Computed values

Crystal, Symmetry, System, observed, Theory, Remark, Result
HfTiNbN3, I4mm, -, -, r²SCAN+SOC, -, N(E) within ~0.2 eV of EF 0.317 states/eV per atom
TaNb2C3, "P-3m1, No. 164", -, -, PBEsol, -, "second-order elastic constant C33 568.8 GPa; second-order elastic constant C44 263.1 GPa; isotropically averaged Drude plasma energy 7.174 eV; bare in-plane plasma frequency ωp,ab 7.191 eV; bare c-axis plasma frequency ωp,c 7.142 eV; ρ × λ (directional average) 7.826 10⁻¹⁶ Ω m²"
CuAu-I ordered InGaAs2, P-4m2, -, -, r²SCAN, -, V/N 26 A^3/atom
ordered Mg0.5Zn0.5O, "P-4m2, No. 115", -2% biaxial strain in the (100) plane, "Mg0.5Zn0.5O (alloy, P63mc): band gap 4.5 eV (film)", PBE0@PBE, -, computed lowest direct bandgap 4.492 eV
LaAlGe, "I41md, No. 109", at 1 GPa, "LaAlGe (I41md) at ambient pressure: a = 4.336, c = 14.828 Å (diffraction)", PBEsol, -, unit-cell parameter a 4.289 Å; lattice parameter c 14.70 Å; mass per unit volume 5.860 g/cc; mean NN distance 2.717 Å; minimum first-shell coordination distance d_min of Al 2.449 Å; maximum first-shell Al–neighbour separation r_max 2.470 Å
clausthalite (PbSe), -, +3.6% uniaxial strain along [001], "unstrained PbSe (cubic, Fm-3m): band gap 0.27 eV (300 K)", PBEsol, -, computed band gap Eg 0.2 eV
NaP3, R-3m, -, -, PBEsol, -, mass per unit volume 1.581 g/cc; mean NN distance 2.234 Å; unit-cell parameter a 5.015 Å; lattice parameter c 16.77 Å; average distance from the P site to the atoms in its nearest-neighbour shell 1.976 Å
half-Heusler MgAgSb, -, at 6 GPa, MgAgSb (I-4c2) at ambient pressure: band gap 0.16 eV (estimate from experiment), LDA, -, computed band gap Eg 0.0 eV
ZnSiN2, "P3m1, No. 156", -2% biaxial strain in the (0001) plane, -, PBEsol+U, -, directional harmonic mean hole mass ⟨1/mh*⟩⁻¹ 0.731 m₀; energy relative to the unstrained structure 12.02 meV atom⁻¹; ⟨σ∥⟩ (tension positive) -9.268 GPa
TiNbMoAl, "F-43m, No. 216", -, -, LDA, doubtful, N(E) within ~0.2 eV of EF 0.384 states/eV per atom
CdSe, Cmc21, -, CdSe (P63mc): volume 28.05 Å³/atom (diffraction), PET-OMAD-S (machine-learned potential), -, V/N 28 A^3/atom
MgLu, R-3m, -, -, LDA, -, N(E) within ~0.4 eV of EF 0.966 states/eV per atom